Calculated properties

1. BiInTe (space group Pnma): DFT-HSE06 theoretical minimum direct band gap 1.07 eV, theoretical E_gap with SO coupling 0.52 eV, mass density 6.94 g/cm^3, E_hull (compound itself excluded from the hull) -3 meV per atom
2. orthorhombic Al2GaN3 (space group Cmc2_1): DD-r2SCANH with spin-orbit coupling theoretical Eg 5.67 eV; vs experiment: Al2GaN3 (alloy, P63mc): band gap = 4.87 eV (film, optical transmittance and reflectance)
3. MgNi9O10 (space group P-1): r2SCAN+U B0 208 GPa
4. orthorhombic Ag2S2SeSn (space group Cmc2_1), element: Ag: a learned potential, harmonic, on a structure that the potential relaxed and DFT didn't frequency of the softest zone-centre optic mode with a machine-learning interatomic potential (negative when imaginary) 23 cm⁻¹, ω_max(Γ) (MLIP, no LO-TO splitting) 383 cm⁻¹, lowest cell-doubling zone-boundary phonon frequency (MLIP, imaginary modes shown as negative) 10 cm⁻¹, largest imaginary phonon frequency from a machine-learning potential (given as negative, 0 if none) 0 cm⁻¹, highest phonon frequency from a machine-learned interatomic potential 407 cm⁻¹, ⟨ωph⟩ (ML potential) 156 cm⁻¹
5. tetragonal BeCu2GeTe4 (space group I-4): DFT-r2SCAN smallest zone-centre mode Grüneisen parameter γi (ω > 50 cm⁻¹) -0.78, mode Grüneisen parameter γi for the highest zone-centre optical mode 1.76, frequency shift per unit pressure of the highest Gamma-point phonon 13.41 cm⁻¹ per GPa, maximum phonon frequency ω_max at the Gamma point (no NAC) 433 cm⁻¹, pressure coefficient of the highest-frequency Raman mode 13.41 cm⁻¹ per GPa, hydrostatic bulk modulus 57 GPa
6. trigonal P4Pd2Sr3Zn2 (space group P-3m1): DFT-r2SCAN cell volume per atom 21.4 Å³ per atom
7. BaIn (space group Cmcm): r2SCAN+rVV10 net magnetic moment μ 0.00 μ_B/atom
8. Cs2Re2S5 (space group R-3c): r2SCAN+rVV10 shear modulus 15 GPa, elastic modulus (E) 37 GPa